Benchmark for A-site-ordered perovskite CaPd3V4O12

### Volume
| source | value | notes |
|---|---|---|
| r²SCAN | 10.09 Å³/atom | calculated |
| experiment | 10.14 Å³/atom | 300 K, diffraction |

### Lattice constant a
| source | value | notes |
|---|---|---|
| r²SCAN | 7.39 Å | calculated |
| experiment | 7.403 Å | 300 K, diffraction |